Formula	Symmetry	Case	lab value	Method	Average volume per atom [Å3/atom]
TaNbIr4Al6	I4/mmm	-	-	PET-OMat-S (machine-learned potential)	15
CaGa2S3Se	P1	-	-	DFT-PBEsol	23
ScGe2	Cmcm	+3.6% uniaxial strain along [001]	-	DFT (LDA)	18
BaSn2S3	I4/mmm	-	BaSn2S3 (P21/m): volume 26.70 Å³/atom (diffraction)	PET-OMAD-S (machine-learned potential)	27
KSc2F7	Cmmm	-	-	PET-MAD-S 1.6 (machine-learned potential)	14
BaSrF2	C2/m	-	-	DFT (r2SCAN)	28
KHgBiF6	P-6	-	-	vdW-DF3-opt1	14
KZnP	P63/mmc	-	volume 24.48 Å³/atom (diffraction)	DFT (r2SCAN)	24
LiO	P42/mnm	at 20 GPa	LiO (P63/mmc) at ambient pressure: volume 8.37 Å³/atom (diffraction)	DFT (r2SCAN)	7
InGa3P4	Amm2	-	-	r2SCAN+D3(BJ)-ATM	23
Ta2NbMo3	P4/mmm	-	-	DFT-PBEsol	16
rock-salt AlP	Fm-3m	-	-	DFT (r2SCAN)	16
CaZnAsN	P4/nmm	-	-	HSE03	17
TiIrCoAl	F-43m	at 4 GPa	-	SevenNet-l3i5 (machine-learned potential)	13
AlGaTe5	I-4	-	-	LDA+SOC	30
CdGaAlSSe3	P1	-1% biaxial strain in the (001) plane	-	SevenNet-0 (machine-learned potential)	26